PET-OMat-S (machine-learned potential) run on Cd3SSeTe (space group P3m1) finished: heat of formation = -0.55 eV/atom
PBEsol run on Na4MnN2S (space group P4/mmm), at 4.5 GPa finished: mean atomic volume = 14.1 Å³ per atom
PBEsol run on NbTaW2 (space group P4/mmm) finished: lowest optical phonon frequency at Γ (imaginary shown as negative) = 142.7 cm⁻¹
PBE run on La2LuO6Sc (space group Pm), +1% uniaxial strain along [001] finished: cell parameter a = 6.142 Å, b-axis lattice constant = 3.859 Å, c-axis lattice parameter = 6.277 Å, calculated density = 6.655 g/cm3, nearest-neighbor distance averaged over all atoms = 2.200 Å, shortest center-to-vertex distance in the Sc coordination polyhedron = 2.010 Å
PBE+D3(BJ) run on Cd4S3Se (space group R3m), +2% biaxial strain in the (0001) plane finished: directional harmonic mean hole mass ⟨1/m_h*⟩⁻¹ = 0.305 m_e
r2SCAN run on BFe (space group Cmcm) (remark: doubtful: it includes the strain energy of another functional's geometry) finished: structural energy difference relative to the Pnma form = -18.04 meV per atom
LDA run on Cd2MgS4Zn (space group P3m1) finished: computed E_g^dir = 1.186 eV
PBE+U run on Co2NbO7Os (space group Cc) finished: cell parameter a = 10.46 Å, b-axis lattice constant = 10.59 Å, c-axis lattice parameter = 7.128 Å, angle between the a and c axes of the conventional cell = 132.9 °
PBE run on MgZnO2 (space group Pm), +2% biaxial strain in the (010) plane, other dimensions held finished: CBM effective mass = 0.25 m_e
PBEsol run on Al8As5P3 (space group Pm), -3.6% uniaxial strain along [001] finished: directional harmonic mean hole mass ⟨1/m_h*⟩⁻¹ = 0.281 m_e, total energy per atom referenced to zero strain = 11.64 meV per atom, uniaxial stress (+ tensile, − compressive) = -4.639 GPa
PBE run on AlGeNi6 (space group P4/mmm), +2.4% shear strain between [001] and [110] finished: nearest-neighbor distance averaged over all atoms = 2.504 Å, shortest center-to-vertex distance in the Ge coordination polyhedron = 2.503 Å, longest Ge bond length in the first coordination shell = 2.551 Å
HSE06@PBE run on ILi (space group Fm-3m), -3% biaxial strain in the (001) plane, other dimensions held finished: computed VBM–CBM gap = 5.21 eV [experiment: unstrained ILi (rock salt, Fm-3m): band gap = 6.1 eV (mostly low-temperature values)]
LDA run on O4TiW (space group I-4m2), +3% biaxial strain in the (001) plane finished: density of electronic states g(E) within roughly 0.2 eV on either side of the Fermi level = 0.378 states/eV per atom, total energy per atom referenced to zero strain = 40.50 meV per atom, mean in-plane stress (negative in compression) = 19.34 GPa
revPBE run on HfO6Sr2Zr (space group P4/mmm) (remark: doubtful) finished: directional harmonic mean hole mass ⟨1/m_h*⟩⁻¹ = 1.283 m_e
PBEsol run on O9TeW2 (space group P-3m1) (remark: doubtful) finished: directional harmonic mean hole mass ⟨1/m_h*⟩⁻¹ = 1.506 m_e
LDA run on B3InP4 (space group P-43m) finished: B_0 = 129 GPa
HSE06@PBE run on zircon-type HfO4Si finished: computed VBM–CBM gap = 7.43 eV [experiment: HfO4Si (amorphous): band gap = 6.0 eV]
CHGNet 0.3.0 (machine-learned potential) run on GeSi3C6 (space group Cm), -2.4% biaxial strain in the (010) plane (remark: doubtful: it relaxed to a cell whose proportions differ from the given one's by over 8%) finished: mean atomic volume = 9.4 Å³ per atom
MACE-MPA-0 (machine-learned potential) run on AuNa2 (space group I4/mcm) finished: mean atomic volume = 26.0 Å³ per atom [experiment: volume = 25.31 Å³/atom (diffraction)]
r2SCAN run on GePb4Sn (space group P3m1) finished: calculated density = 7.521 g/cm3, nearest-neighbor distance averaged over all atoms = 2.848 Å, cell parameter a = 4.714 Å, c-axis lattice parameter = 11.71 Å, Pb-site bond length averaged over the 4 nearest neighbours = 2.921 Å
LDA run on GaInAsBi (space group P3m1), +2% biaxial strain in the (11-20) plane finished: (11-20) out-of-plane strain = -1.376 %
PBEsol run on AsGa (space group R-3m), on the lattice of GaP finished: C44 = 37.54 GPa, Hill-averaged Poisson ratio = 0.330, isotropic aggregate V_P = 5.379 km s⁻¹, transverse sound velocity v_t of the polycrystalline aggregate = 2.707 km s⁻¹, Debye temperature derived from elastic moduli = 332.0 K [experiment: unstrained AsGa (F-43m): Poisson's ratio = 0.24, longitudinal speed of sound = 5.24 km/s, transverse speed of sound = 3.35 km/s (300 K), Debye temperature = 347 K (calorimetric, heat capacity from 1 to 30 K)]
PET-MAD-S 1.6 (machine-learned potential) run on PbSeTeZn (space group R3m) finished: lowest optical phonon frequency at Γ (imaginary shown as negative) = 23.76 cm⁻¹
LDA run on K3As (space group P63/mmc) finished: B_0 = 19 GPa